First-principles data

MoAu5 (space group Cmmm) / HSEsol (remark: not the ground state) / atomic volume: 17.1 A^3/atom
trigonal SnSiC (space group P-3m1) / PBEsol / atomic volume: 17.7 A^3/atom
orthorhombic Mg<sub>2</sub>HfO<sub>4</sub> (space group Imma) / r²SCAN / atomic volume: 11.7 A^3/atom
monoclinic BaCaAu<sub>2</sub>As<sub>2</sub> (space group C2/m) / PET-OMAD-S (machine-learned potential) / atomic volume: 24.1 A^3/atom
R-phase BiFeO<sub>3</sub>, -1.5% uniaxial strain parallel to [0001] / PBEsol / atomic volume: 12.0 A^3/atom [experiment: unstrained BiFeO3 (R3c): volume = 12.36 Å³/atom (296 K, diffraction)]
trigonal BiGa<sub>2</sub>Al<sub>3</sub>As<sub>6</sub> (space group P3m1) / r2SCAN+SOC / atomic volume: 24.8 A^3/atom
orthorhombic Ca<sub>3</sub>Fe<sub>2</sub>O<sub>5</sub> (space group Immm) / r²SCAN / atomic volume: 12.4 A^3/atom
Ta4NbWC3 (space group P3m1) / LDA / atomic volume: 13.3 A^3/atom